Calculated properties

Task: estimate the PET-OMat-S (machine-learned potential) result for Ni2CuIn [P4/mmm].
Answer: bulk elastic modulus 142 GPa

Task: estimate the rev-vdW-DF2 result for NiPtAg4Cu10 [Pm, #6] (under uniaxial strain of +3% in the [001] direction).
Answer: electronic DOS in a window of about ±0.4 eV centered on the Fermi energy 0.401 states/eV per atom

Q: What does HSE06 hybrid DFT give for Cd5Ir6Al [Immm, #71]?
A: The E_f is 0.0 eV atom⁻¹.

Q: What does MN12-L give for HgF [P6_3mc, #186]?
A: The electronic DOS in a window of about ±0.2 eV centered on the Fermi energy is 0.264 states/eV per atom and the Fermi-surface average of vF is 7.264 10⁵ m/s.

Task: estimate the GGA-PBEsol result for TiSi2O6 [C222, #21] (remark: doubtful).
Answer: CBM effective mass 3.16 m₀

Task: estimate the PBEsol+DMFT result for Mn4NiIn5 [P4/mmm, #123].
Answer: maximum long-time d-shell magnetic moment in the paramagnetic phase 3.595 Bohr magnetons and maximum short-time (τ = 0) d-shell moment 3.723 Bohr magnetons

Q: What does HSE06 hybrid DFT give for SrIrPdO6 [P312, #149] (remark: doubtful: it includes the strain energy of another functional's geometry)?
A: The E_f is -1.1 eV atom⁻¹.

Q: What does HSE06 hybrid DFT give for Cs2InBiI6 [Fm-3m, #225] (+1.5% (111) biaxial strain)?
A: The computed band-gap energy is 1.0 eV.

Task: estimate the HSE06 hybrid DFT result for Ni3Cu3Ga2 [Pmmm, #47].
Answer: computed band-gap energy 0.0 eV

Q: What does TASK give for Rb3K2LiBi2 [R-3m, #166]?
A: The CBM effective mass is 0.24 m₀.

Q: What does GGA-PBEsol give for Sc2Sb4O8BrCl [I4/mmm] (remark: without LO-TO splitting)?
A: The ω_max(Γ) is 597 cm^-1.

Q: What does r2SCAN meta-GGA give for Rb2CaBr2I2 [I4/mmm, #139]?
A: The G_VRH is 7.30 GPa, the polycrystalline Young's modulus (Hill) is 18.90 GPa, the elastic stiffness constant C11 is 36.78 GPa, the elastic stiffness constant C12 is 6.53 GPa and the elastic stiffness constant C13 is 6.25 GPa.

Q: What does GGA-PBEsol give for Sr2Cu3O5 [Cmmm, #65]?
A: The electronic DOS in a window of about ±0.2 eV centered on the Fermi energy is 0.316 states/eV per atom.

Task: estimate the PET-OMAD-S (machine-learned potential) result for SrPtPb [P2_13, #198] (+3% biaxial strain in (001), no Poisson relaxation).
Answer: strain energy per atom 16.84 meV atom⁻¹ and average in-plane normal stress (+ tensile, − compressive) 2.725 GPa

Q: What does GGA-PBEsol give for MoRh [P4/mmm, #123] (-2.4% (001) biaxial strain)?
A: The atomic volume is 14 Å^3/atom.

Task: estimate the WC result for Ag2Ge4O9 [Pca2_1, #29].
Answer: CBM effective mass 0.27 m₀

Q: What does HSE06+D3(BJ) give for C10H20MgO12 [P-1] (at 1.5 GPa)?
A: The atomic volume is 8 Å^3/atom.
In the lab, C10H20MgO12 (P-1) at ambient pressure shows a volume of 8.84 Å³/atom (296 K, diffraction).

Q: What does GGA-PBEsol give for CoCuO4 [I4_1md, #109]?
A: The atomic volume is 9 Å^3/atom.

Task: estimate the rev-vdW-DF2 result for MoVS2Se2 [P-6m2, #187].
Answer: a 3.239 Å, c lattice constant 12.34 Å, density ρ 5.467 g/cm3 and average distance from each atom to its closest neighbor 2.450 Å

Q: What does r2SCAN meta-GGA give for TiNi2Al5 [I4/mmm, #139]?
A: The atomic volume is 14 Å^3/atom.

Q: What does GGA-PBEsol give for Ta3Mo5 [P4/mmm, #123]?
A: The E_f is -0.2 eV atom⁻¹.

Task: estimate the GGA-PBEsol result for PtPdSi [Amm2, #38].
Answer: electronic DOS in a window of about ±0.2 eV centered on the Fermi energy 0.209 states/eV per atom

Task: estimate the r2SCAN meta-GGA result for Sn3Sb [I-42d].
Answer: density ρ 7.076 g/cm3, average distance from each atom to its closest neighbor 3.059 Å, a 8.379 Å, c lattice constant 6.389 Å and Sb-site bond length averaged over the 6 nearest neighbours 3.123 Å

Q: What does DFT-LDA give for DyLi2Pb [Fm-3m, #225] (using the DyPd2Pb cell parameters)?
A: The net magnetic moment μ is 1.2 μB/atom.